Simulation summary

| crystal | symmetry | system | theory | remark | ω<sub>max</sub>(Γ) [cm⁻¹] | measured |
|---|---|---|---|---|---|---|
| CoIrV | P6<sub>3</sub>/mmc, No. 194 | +1.5% (0001) biaxial strain | DFT-HSE06 | without LO-TO splitting | 269 | - |
| GeIn<sub>2</sub>MgN<sub>4</sub> | I-42m, No. 121 | - | DFT-PBEsol | without LO-TO splitting | 677 | - |
| φ-AgIn<sub>2</sub> | - | -2% (001) biaxial strain | DFT-PBEsol | without LO-TO splitting | 171 | - |
| Al<sub>3</sub>GaN<sub>2</sub>P<sub>2</sub> | P3m1, No. 156 | - | vdW-DF2 | without LO-TO splitting | 658 | - |
| Ti2Ge5C7 | R3m | +2.4% biaxial strain in the (0001) plane | DFT-r2SCAN | without LO-TO splitting | 763 | - |
| AgBr<sub>3</sub>Pb | Pm, No. 6 | - | MACE-MPA-0 (machine-learned potential) | without LO-TO splitting | 145 | - |
| S<sub>2</sub>Se<sub>4</sub>Sn<sub>2</sub>Ti | P-3m1, No. 164 | +1.5% (0001) biaxial strain | MACE-MPA-0+D3(BJ) (machine-learned potential) | without LO-TO splitting | 283 | - |
| Pt<sub>3</sub>Sc<sub>2</sub>Zr | Immm, No. 71 | - | DFT-PBEsol | without LO-TO splitting | 229 | - |
| Y3PdAg2 | P4/mmm | at 1 GPa | DFT-r2SCAN | without LO-TO splitting | 163 | - |
| Hg<sub>3</sub>MgTe<sub>5</sub>Zn | R3m, No. 160 | - | MACE-MPA-0 (machine-learned potential) | without LO-TO splitting | 245 | - |
| Ca<sub>2</sub>CdSe<sub>4</sub>Te<sub>2</sub>Zn<sub>3</sub> | P1, No. 1 | - | MACE-MPA-0+D3(BJ) (machine-learned potential) | without LO-TO splitting | 238 | - |
| Cu<sub>2</sub>Li<sub>2</sub>SeTe | P-6m2, No. 187 | - | DFT-PBEsol | without LO-TO splitting | 318 | - |
| KSc2NbO6 | R3 | - | DFT-PBEsol | without LO-TO splitting | 718 | - |
| CuGe<sub>2</sub>Ni<sub>2</sub>Pd | P4mm, No. 99 | - | DFT-PBEsol | without LO-TO splitting | 279 | - |
| zircon-type lutetium orthovanadate | I4<sub>1</sub>/amd, No. 141 | uniaxial [110] strain of +2% | DFT-PBEsol | without LO-TO splitting | 903 | unstrained LuVO4 (I41/amd): highest zone-centre phonon 900 cm⁻¹ (single crystal, polarized micro-Raman spectroscopy) |
| Ge3C | P-3m1 | - | GFN1-xTB (tight binding) | without LO-TO splitting | 920 | - |
| In2Ga2N3As | Pmm2 | +3.6% biaxial strain in the (010) plane, other dimensions held | PET-OMAD-S (machine-learned potential) | without LO-TO splitting | 508 | - |
| Si<sub>5</sub>Sn | I-4m2, No. 119 | - | DFT-r2SCAN | without LO-TO splitting | 483 | - |
| AlOSr<sub>3</sub> | Pm-3m, No. 221 | - | DFT (LDA) | without LO-TO splitting | 256 | - |
| BeS<sub>5</sub>Zn<sub>4</sub> | I-4m2, No. 119 | biaxially strained by +2.4% in the (001) plane, cell otherwise fixed | DFT-r2SCAN | without LO-TO splitting | 535 | - |
| CsLaO<sub>8</sub>Te<sub>2</sub> | P-3m1, No. 164 | - | DFT-PBEsol | without LO-TO splitting | 849 | - |
| NiSi (nickel monosilicide) | Pmmn, No. 59 | - | DFT-PBEsol | without LO-TO splitting | 364 | NiSi (Pnma): highest zone-centre phonon 398 cm⁻¹ (film, Raman scattering at room temperature) |
| B11 CuTi | - | +1.5% (110) biaxial strain | SevenNet-l3i5 (machine-learned potential) | without LO-TO splitting | 284 | - |
| Sn3Si11 | I-4m2 | - | DFT-r2SCAN | without LO-TO splitting | 480 | - |
| 1T-TiTe2 | P-3m1 | +1.5% uniaxial strain along [1-100] | r2SCAN+D3(BJ) | without LO-TO splitting | 271 | - |
| W4MoC4 | I4/m | on the lattice of Ta4MoC4 | DFT-r2SCAN | without LO-TO splitting | 701 | - |
| elpasolite F<sub>6</sub>K<sub>2</sub>LiSc | Fm-3m, No. 225 | - | DFT-PBEsol | without LO-TO splitting | 521 | - |
| MoSi2-type PdZr<sub>2</sub> | I4/mmm, No. 139 | applied [110]–[001] shear of +3% | DFT-PBEsol | without LO-TO splitting | 229 | - |
| Be<sub>2</sub>Cd<sub>2</sub>STe<sub>3</sub> | Pmm2, No. 25 | - | BLYP+D4 | without LO-TO splitting | 493 | - |
| Al<sub>3</sub>GaSb<sub>4</sub> | R3m, No. 160 | - | DFT-r2SCAN | without LO-TO splitting | 329 | - |
| CoPSe (cobalt phosphoselenide) | Pmn2<sub>1</sub>, No. 31 | - | DFT-PBEsol | without LO-TO splitting | 420 | - |
| 1T-HfS2 | P-3m1 | at 1 GPa | DFT (LDA) | without LO-TO splitting | 341 | HfS2 (P-3m1) at ambient pressure: highest zone-centre phonon 336 cm⁻¹ (single crystal, Raman scattering) |